{"compound": "rock-salt ScN", "space_group": "Fm-3m", "experiment": "volume 11.39 Å³/atom (diffraction)", "method": "GGA-PBE", "average volume per atom [Å³ per atom]": 11.5}
{"compound": "CoAuCu", "space_group": "P3m1", "method": "MACE-MPA-0 (machine-learned potential)", "average volume per atom [Å³ per atom]": 14.0}
{"compound": "Au", "space_group": "Im-3m", "experiment": "Au (Fm-3m): volume 16.88 Å³/atom (293 K, diffraction)", "method": "DFT-LDA", "average volume per atom [Å³ per atom]": 16.7}
{"compound": "zinc-blende GaSb", "space_group": "F-43m", "method": "AM05", "average volume per atom [Å³ per atom]": 29.2}
{"compound": "NbMo₃S₇Se", "space_group": "No. 156", "method": "GFN1-xTB (tight binding)", "remark": "doubtful: it relaxed to a cell whose proportions differ from the given one's by over 8%", "average volume per atom [Å³ per atom]": 17.6}
{"compound": "Zn₄SnGeSi₂N₈", "space_group": "No. 1", "method": "PET-OMAD-S (machine-learned potential)", "average volume per atom [Å³ per atom]": 11.3}
{"compound": "CdSiSe2", "space_group": "P-6m2", "system": "-2% uniaxial strain along [0001]", "method": "DFT-LDA", "average volume per atom [Å³ per atom]": 24.7}
{"compound": "BiAlO₃", "space_group": "No. 140", "method": "MACE-MPA-0 (machine-learned potential)", "average volume per atom [Å³ per atom]": 11.1}
{"compound": "VWFe₂₁C₆", "space_group": "No. 216", "method": "GGA-PBE", "average volume per atom [Å³ per atom]": 9.9}
{"compound": "ordered NbAs₀.₂₅P₀.₇₅", "space_group": "No. 25", "system": "+1.5% uniaxial strain parallel to [010]", "method": "GGA-PBEsol", "average volume per atom [Å³ per atom]": 16.0}
{"compound": "bcc Sn", "experiment": "Sn (I41/amd): volume 27.06 Å³/atom (298 K, diffraction)", "method": "r²SCAN", "average volume per atom [Å³ per atom]": 27.0}
{"compound": "Ca6MgTl", "space_group": "R-3m", "system": "+3% biaxial strain in the (0001) plane", "method": "SevenNet-l3i5 (machine-learned potential)", "average volume per atom [Å³ per atom]": 36.3}
{"compound": "YAlO₃", "space_group": "No. 148", "experiment": "YAlO3 (P63/mmc): volume 12.34 Å³/atom (diffraction)", "method": "GGA-PBE", "average volume per atom [Å³ per atom]": 11.5}
{"compound": "Ga3AlAs4", "space_group": "Cm", "method": "PET-OMAD-S (machine-learned potential)", "average volume per atom [Å³ per atom]": 22.8}
{"compound": "La₂Sc₂SnSi", "space_group": "No. 107", "system": "biaxial ε_∥ = -0.5%, (001) plane", "method": "GGA-PBEsol", "average volume per atom [Å³ per atom]": 26.1}
{"compound": "C15 ZrIr₂", "experiment": "volume 16.61 Å³/atom (diffraction)", "method": "MACE-MPA-0 (machine-learned potential)", "average volume per atom [Å³ per atom]": 17.1}